Simulation summary

When orthorhombic CsTaWO6 (Ima2, No. 46) is calculated with r2SCAN, the theoretical density is 7.00 g/cc, the ΔE vs. competing phases is -42 meV atom⁻¹ and the crystal binding energy relative to isolated atoms is 6.47 eV/atom.
We ran HSE06 on monoclinic LaIn15Sb16 (Cm, No. 8) and found that its computed VBM–CBM gap is 0.46 eV.
As measured, BaLaCuTe3 (Pnma) has a volume of 32.60 Å³/atom (diffraction). When BaLaCuTe3 (Pnma) is calculated with r2SCAN+rVV10, the average volume per atom is 33.2 Å^3/atom.
When a Cl-on-Se substitution in monoclinic Mg2CdSe3 (Cc, No. 9) is calculated with the study of a defect in HSE06 (with r2SCAN+rVV10's lattice and size correction), the depth of the defect donor level from the conduction band edge (HSE06 hybrid functional) is 0.06 eV, the HSE06 defect acceptor level above the VBM is 2.82 eV and the HSE06-calculated depth ΔE of the deepest defect level from the closer of Ec and Ev is 0.06 eV.